r²SCAN predicts that Y3CoO (Pnma) has a crystallographic density Dx of 5.75 g/cm3, a cohesive energy of 5.29 eV per atom and an electronic DOS g(EF) of 0.666 per eV per atom.
r²SCAN gives Mg2ZnGa4 (I4/mmm) a crystallographic density Dx of 5.10 g/cm3, an energy relative to competing phases of 22 meV atom⁻¹, a cohesive energy of 2.44 eV per atom and an electronic DOS g(EF) of 0.39 per eV per atom.
r²SCAN predicts that the (13-1) facet of PbSc3Te6 (C2/m, #12) has a surface energy of 0.3 J m-2.
GGA-PBEsol predicts that AlTi2O4 (Fd-3m) has a formation energy of -2.9 eV per atom.
r²SCAN gives RbAg3Au2 (P6/mmm, #191) a G-modulus of 26 GPa and an elastic modulus of 68 GPa.
Boltzmann equation in r2SCAN predicts that Ba2SiSb4 (C2/m, #12) has a fractional contribution of intermode tunnelling to κph at T = 300 K from the phonon Boltzmann equation in r2SCAN of 8.35 % and an average phonon linewidth-to-frequency ratio at 300 K from the Boltzmann transport equation with r2SCAN of 1.90 %.
G0W0 from r2SCAN, with spin-orbit coupling where it matters, at 300 K predicts that Ni3Zr4S8 (P3m1, #156) (start: r²SCAN, carriers: electrons) has a conduction-band density of states mass from G₀W₀ of 4.05 m_0.
r²SCAN gives the (10-14) facet of ScWN3 (R3c, #161) a surface energy of 1.5 J m-2.
r²SCAN predicts that Mn3RhPd2 (C2/m, #12) has an atomic volume of 14 Å^3/atom.
Boltzmann equation in PET-MAD, on a structure that the potential relaxed and DFT didn't predicts that Ba3MgTa2O9 (P-3m1, #164) (temperature: 300) has a relative coherence contribution to the lattice thermal conductivity at 300 K (BTE, machine-learned potential) of 7.05 %, a Γ_4ph/Γ_total of heat-carrying modes (300 K, BTE, ML potential) of 4.7 %, a phonon mean free path at which the normalized cumulative κL reaches 0.5 (BTE with an MLFF, T = 300 K) of 24.0 nm, a κph(300 K) along a from Boltzmann transport with a machine-learned force field of 6.46 W/(m·K), a κL along b at 300 K (BTE, MLIP) of 6.46 W/(m·K) and a c-axis phonon thermal conductivity κph at T = 300 K (Boltzmann transport equation, MLFF) of 6.10 W/(m·K).
HSE gives CdInPS (P3m1, #156) a calculated smallest direct gap of 1.37 eV, a calculated E_gap with SO coupling of 1.19 eV, a crystallographic density Dx of 5.09 g/cm3 and an energy relative to competing phases of 165 meV atom⁻¹.
r²SCAN gives Ca2Si (Fm-3m, #225) a formation energy of -0.5 eV per atom. In experiments on Ca2Si (Pnma), the formation enthalpy is -0.5804 eV/atom (powder, 298 K, Knudsen effusion mass spectrometry and microbalance).
r²SCAN predicts that LiTi3N4 (Cmmm) has a formation energy of -1.7 eV per atom.
r²SCAN gives VCr2Ge (Fm-3m) a maximum local moment m_max of 2.15 Bohr magnetons, a magnetisation μ0M of 0.67 T and a Fermi-level spin polarization magnitude of 93 %.
HSE gives BeHfN2 (P3m1, #156) a calculated band gap Eg of 3.1 eV.
strained cells' stresses (r2SCAN) gives Zr10Rh9CuSn2Bi8 (P-4, #81) (temperature: 900, bands: hse06, carriers: electrons, doping: 19) a P-wave modulus (AMSET input) of 207 GPa.
Boltzmann equation in r2SCAN predicts that ordered BeSe0.5S0.5 (P-4m2, #115) (temperature: 300, grain: 100) has a directionally averaged lattice thermal conductivity κL at 300 K from the r2SCAN phonon BTE of 77.99 W/(m·K), a κ_lat along the lowest-conductivity axis (T = 300 K, BTE, r²SCAN) of 62.09 W/(m·K), an anisotropy factor κ_lat(max)/κ_lat(min) at T = 300 K from the BTE with the r2SCAN meta-GGA of 1.38, an average phonon linewidth-to-frequency ratio at 300 K from the Boltzmann transport equation with r2SCAN of 0.28 %, a fractional contribution of intermode tunnelling to κph at T = 300 K from the phonon Boltzmann equation in r2SCAN of 0.08 % and an average lattice thermal conductivity at 300 K for a grain size of 100 nm (BTE, r2SCAN) of 26.97 W/(m·K).
HSEsol gives KGeSb (R3m, #160) a formation energy of -0.3 eV per atom.
r²SCAN predicts that Sc3MoN4 (P2/c) has a crystallographic density Dx of 5.46 g/cm3, an energy relative to competing phases of -7 meV atom⁻¹ and a cohesive energy of 6.39 eV per atom.
r2SCAN with independent particles and HSE06's gap predicts that Li24B3As3(PO4)8 (P321, #150) has a polarization anisotropy of the absorption onset of 1.99 eV, an electronic contribution to the relative permittivity at the independent-particle level of 3.85, a theoretical maximum solar cell efficiency for a film 500 nm thick of 33.3 % and an optical absorption coefficient α at 589 nm of 7.49 per μm.
HSE gives La2TiNbO3N3 (Pm, #6) an atomic volume of 13 Å^3/atom.
the Bethe-Salpeter equation (on r2SCAN's bands, from G0W0's gap) predicts that Ba4YBi2TaO12 (P2/m, #10) (gap: G0W0) has a calculated excitation energy of the lowest bright exciton (using the G0W0 quasiparticle gap) of 2.56 eV.
r²SCAN predicts that LiCaMgSbTe (P3m1, #156) has a crystallographic density Dx of 3.85 g/cm3, an energy relative to competing phases of 18 meV atom⁻¹ and a cohesive energy of 3.21 eV per atom.
HSE gives Al4Ge3O12 (C2/m, #12) a calculated smallest direct gap of 4.84 eV and a calculated E_gap with SO coupling of 4.84 eV.